SCAN predicts that PdPtSiGe (space group No. 7) (m/n superlattice, m = 2, n = 2) has a calculated band gap of 0.0 eV.

PBE0@PBE predicts that In3AlAs2P2 (space group Cm) (2 + 2 superlattice) has a calculated band gap of 2.0 eV.

HSE03 gives a free-standing 2D crystal of InTe (indium(II) telluride) (parallel-stacked bilayer with Te in the hollow position) a calculated band gap of 1.4 eV.

HSE06@PBE predicts that cubic perovskite AgMgF<sub>3</sub> has a calculated band gap of 4.1 eV.

PBE+D3(BJ) gives CuPt-type In<sub>0.5</sub>Ga<sub>0.5</sub>P a calculated band gap of 0.5 eV. In experiments on In0.5Ga0.5P (R3m), the band gap is 1.85 eV (CuPt-ordered, 298 K, ordered alloy, smallest gap observed).

HSE06@PBE predicts that SnHfCl<sub>8</sub> (space group No. 2) (m/n superlattice, m = 2, n = 2) has a calculated band gap of 3.9 eV.

PBEsol gives InHf (space group No. 62) a calculated band gap of 0.0 eV.

LDA predicts that MoO<sub>3</sub> (molybdic oxide) (space group No. 129) has a calculated band gap of 0.0 eV. When MoO3 (orthorhombic, Pnma) is measured, the band gap is 3.03 eV (powder, UV-vis diffuse reflectance).

HSE06 gives a sheet of MoTe2 (two layers, parallel, Te over Te) a calculated band gap of 1.5 eV.

MS2 predicts that Pb<sub>2</sub>TlKI<sub>6</sub> (space group No. 12) (m/n superlattice, m = 2, n = 2) has a calculated band gap of 2.4 eV.

HSE06@PBE predicts that ordered Mg<sub>0.5</sub>Cd<sub>0.5</sub>Te (space group No. 115) has a calculated band gap of 2.3 eV.

LDA predicts that PdPtGe<sub>2</sub> (space group No. 26) has a calculated band gap of 0.0 eV.

PBE predicts that ordered Ba<sub>0.5</sub>Ca<sub>0.5</sub>ZrO<sub>3</sub> (space group No. 38) has a calculated band gap of 3.2 eV.

r2SCAN+rVV10 predicts that a free-standing 2D crystal of ordered GaTe<sub>0.5</sub>Se<sub>0.5</sub> (parallel-stacked bilayer, Te on top of Se) has a calculated band gap of 1.2 eV.

HSE06@PBE predicts that zinc-blende gallium monophosphide has a calculated band gap of 2.3 eV. As measured, it has a band gap of 2.26 eV (zinc blende, indirect).

PBEsol predicts that Ni<sub>2</sub>Pd<sub>2</sub>CoMnFe<sub>2</sub> (space group No. 47) (m/n superlattice, m = 2, n = 2) has a calculated band gap of 0.0 eV.

r2SCAN+D3(BJ) predicts that Ge2S3Se (space group P3m1) has a calculated band gap of 0.0 eV.

HSE06 gives CrMnN<sub>2</sub>F<sub>2</sub> (space group No. 65) (m/n superlattice, m = 1, n = 1) a calculated band gap of 0.0 eV.

WC gives a free-standing 2D crystal of PtSe<sub>2</sub> (platinum(IV) selenide) (two monolayers stacked with a 180° twist, selenium above deeper-lying selenium) a calculated band gap of 0.4 eV.

GW (G0W0@PBE) gives cubic antiperovskite lithium oxide chloride a calculated band gap of 7.2 eV.

HSE06 gives In6PNAs4 (space group Pmm2) (1 + 1 superlattice) (remark: doubtful: the step to a band edge, which was taken from another method's bands, may not hold here) a calculated band gap of 0.0 eV.

PBE+SOC predicts that ordered ZrSnS<sub>2</sub>Se<sub>0.5</sub>Te<sub>1.5</sub> (space group No. 8) (m/n superlattice, m = 1, n = 1) has a calculated band gap of 0.0 eV.

r2SCANh gives β-tellurium(VI) oxide a calculated band gap of 2.6 eV. Experimentally, TeO3 (R-3c) has a band gap of 3.25 eV (VF3-type rhombohedral (phase I, beta-TeO3), powder).

HSE03 predicts that a sheet of CuI has a calculated band gap of 3.1 eV.